Calculated properties

Ni$_{3}$Hf$_{2}$Si (space group P6$_{3}$/mmc, #194) by r²SCAN → volume 13.7 Å^3/atom
LiCAF (LiCAF) by r2SCAN+rVV10 → volume 11.4 Å^3/atom [measured: volume = 11.63 Å³/atom (diffraction)]
MgGe(BO3)2 (space group R-3) by r2SCAN+U → volume 8.7 Å^3/atom
SnIn$_{2}$ZnP$_{4}$ (space group I-42m, #121) by r²SCAN → volume 24.2 Å^3/atom
TlPdAs (space group C2/m, #12) by r²SCAN → volume 23.9 Å^3/atom
Cu$_{3}$BiTe$_{3}$ (space group R-3, #148) by r2SCAN+rVV10 → volume 24.6 Å^3/atom
NaCdVO4 (space group Cmcm) by r²SCAN → volume 13.4 Å^3/atom [measured: volume = 13.19 Å³/atom (diffraction)]
Ga$_{3}$In$_{28}$AsO$_{48}$ (space group P-1, #2) by HSEsol → volume 12.4 Å^3/atom
bismuth tungstate (space group C2/m, #12) by r²SCAN → volume 13.8 Å^3/atom [measured: volume = 14.40 Å³/atom (diffraction)]
lacunar spinel Mo$_{4}$GaSe$_{8}$ by r²SCAN → volume 20.7 Å^3/atom [measured: volume = 20.42 Å³/atom (300 K, diffraction)]
Mn$_{2}$Th$_{3}$Ge$_{7}$ (space group Cmmm, #65) by r²SCAN → volume 20.3 Å^3/atom
GaCaGe (space group P6$_{3}$/mmc, #194) by r2SCAN+rVV10 → volume 21.8 Å^3/atom [measured: volume = 22.31 Å³/atom (diffraction)]
La4Ga6O15 (space group Ima2) by HSE06 → volume 13.6 Å^3/atom [measured: volume = 13.54 Å³/atom (293 K, diffraction)]
LiGaSe2 (space group I-42d) by r2SCAN+rVV10 → volume 23.0 Å^3/atom [measured: LiGaSe2 (Pna21): volume = 22.98 Å³/atom (diffraction)]
U3NbC4 (space group Pm-3m) by r2SCAN+rVV10 → volume 14.0 Å^3/atom
sodium pentafluorotellurate(IV) (space group Pnma, #62) by r2SCAN+rVV10 → volume 14.7 Å^3/atom [measured: volume = 15.44 Å³/atom (diffraction)]
ZnSc$_{3}$N (space group R-3c, #167) by r²SCAN → volume 16.7 Å^3/atom
layered perovskite MoSr$_{2}$O$_{4}$ by r²SCAN → volume 14.2 Å^3/atom
Y8Sc23RuO48 (space group P2) by r²SCAN → volume 12.6 Å^3/atom
D022 Ni$_{3}$Ta (space group I4/mmm, #139) by r2SCAN+rVV10 → volume 11.9 Å^3/atom [measured: volume = 12.26 Å³/atom (diffraction)]
Pd$_{2}$MgLi (space group Fm-3m, #225) by r²SCAN → volume 14.4 Å^3/atom
Bi$_{2}$Cs$_{2}$O$_{5}$ (space group Imma, #74) by r²SCAN → volume 19.0 Å^3/atom
InPt (space group C2/m, #12) by r²SCAN → volume 18.9 Å^3/atom
BCo₄Sm (space group P6/mmm) by r²SCAN → volume 12.5 Å^3/atom
Sn$_{8}$CrZn$_{7}$Cu$_{16}$Se$_{24}$S$_{8}$ (space group P1, #1) by r²SCAN → volume 22.3 Å^3/atom
GaZn$_{2}$Mn (space group P4/mmm, #123) by r²SCAN → volume 14.0 Å^3/atom
Ga$_{2}$Th (space group I4$_{1}$/amd, #141) by r²SCAN → volume 22.2 Å^3/atom [measured: volume = 21.95 Å³/atom (diffraction)]
Al$_{2}$GaSb$_{3}$ (space group Cc, #9) by r2SCAN+rVV10 → volume 28.9 Å^3/atom
Lu8Y7GaO24 (space group P-3m1) by r²SCAN → volume 14.3 Å^3/atom
magnesium zirconate (space group R3c, #161) by r²SCAN → volume 11.5 Å^3/atom
alpha-zirconium nitride iodide by r2SCAN+D4 → volume 24.6 Å^3/atom
MoCu$_{6}$O$_{8}$ (space group Pm-3, #200) by r²SCAN → volume 10.7 Å^3/atom